Simulation summary

| Formula | Symmetry | Case | Method | Remark | Result | expt. |
|---|---|---|---|---|---|---|
| Bi2Ba3O7 | #139 | +1% biaxial strain in the (001) plane | DFT (r2SCAN) | - | cell parameter a 4.422 angstrom; lattice constant c 22.04 angstrom; density 7.258 g/cc; mean nearest-neighbour (NN) spacing 2.332 angstrom; minimum first-shell distance around Ba 2.523 angstrom; maximum first-shell bond length around barium 3.127 angstrom | - |
| C7H5F2NO | #4 | at 2 GPa | r2SCAN+D3(BJ) | - | cell parameter a 4.329 angstrom; b 8.312 angstrom; lattice constant c 7.859 angstrom; density 1.859 g/cc; mean nearest-neighbour (NN) spacing 1.169 angstrom; minimum first-shell distance around F 1.344 angstrom | C7H5F2NO (P21): a = 4.468, b = 8.486, c = 8.881 Å (single crystal, 123 K, single-crystal X-ray diffraction, on the paper's own axes) |
| Ga2In2S3Te | #6 | - | DFT (r2SCAN) | - | cell parameter a 4.932 angstrom; b 3.917 angstrom; lattice constant c 10.40 angstrom; density 4.898 g/cc; mean nearest-neighbour (NN) spacing 2.473 angstrom; lattice angle β of the conventional cell 91.56 deg | - |
| Mo2TiHfSi4 | #25 | - | DFT (r2SCAN) | - | cell parameter a 3.183 angstrom; b 7.891 angstrom; lattice constant c 4.894 angstrom; density 7.168 g/cc; mean nearest-neighbour (NN) spacing 2.584 angstrom; minimum first-shell distance around Hf 2.687 angstrom | - |
| BiIrSe | #198 | -0.8% uniaxial strain along [111] | hybrid DFT (HSE06) | - | cell parameter a 6.300 angstrom; density 12.76 g/cc; mean nearest-neighbour (NN) spacing 2.588 angstrom; minimum first-shell distance around Se 2.537 angstrom; maximum first-shell bond length around selenium 2.724 angstrom; mean lateral strain ε_lat 0.226 % | unstrained BiIrSe (pyrite type, P213): a = 6.29 Å (298 K, ordered), density = 12.82 g/cm³ (298 K, ordered, X-ray density) |
| SnO2 | #122 | - | hybrid DFT (HSE06) | - | cell parameter a 5.808 angstrom; lattice constant c 8.291 angstrom; density 3.580 g/cc; mean nearest-neighbour (NN) spacing 1.932 angstrom | SnO2 (cassiterite, P42/mnm): density = 7 g/cm³ (synthetic) |
| PbCu4SiS4Se2 | #8 | -2.4% biaxial strain in the (001) plane | DFT (r2SCAN) | - | cell parameter a 6.487 angstrom; b 11.31 angstrom; lattice constant c 6.748 angstrom; density 5.432 g/cc; mean nearest-neighbour (NN) spacing 2.249 angstrom; minimum first-shell distance around S 2.145 angstrom | - |
| Bi2Ti3ScP2 | #164 | P3m1 order with 2% unlike pairs | DFT (r2SCAN) | doubtful: a label or description may not fit the structure that was computed | cell parameter a 3.718 angstrom; lattice constant c 26.29 angstrom | - |
| Cu2ThSb2 | #164 | +0.75% biaxial strain in the (0001) plane | DFT (r2SCAN) | - | cell parameter a 4.453 angstrom; lattice constant c 6.936 angstrom; density 8.400 g/cc; mean nearest-neighbour (NN) spacing 2.713 angstrom; minimum first-shell distance around Th 3.213 angstrom; maximum first-shell bond length around thorium 3.398 angstrom | - |
| CaCuO2 | P21/m | at 2 GPa | DFT (r2SCAN) | - | cell parameter a 3.460 angstrom; b 4.388 angstrom; lattice constant c 6.606 angstrom; density 4.634 g/cc; mean nearest-neighbour (NN) spacing 1.950 angstrom | - |
| Sr2Ba2Se3Te | #139 | at 6 GPa | hybrid DFT (HSE06) | - | cell parameter a 6.347 angstrom; lattice constant c 12.56 angstrom; density 5.345 g/cc; mean nearest-neighbour (NN) spacing 3.107 angstrom; minimum first-shell distance around Ba 3.141 angstrom; maximum first-shell bond length around barium 3.173 angstrom | - |
| AlInAuCuTe4 | #82 | -0.8% biaxial strain in the (110) plane | hybrid DFT (HSE06) | - | cell parameter a 6.214 angstrom; lattice constant c 12.41 angstrom; density 6.325 g/cc; mean nearest-neighbour (NN) spacing 2.637 angstrom; minimum first-shell distance around Au 2.726 angstrom; maximum first-shell bond length around gold 2.735 angstrom | - |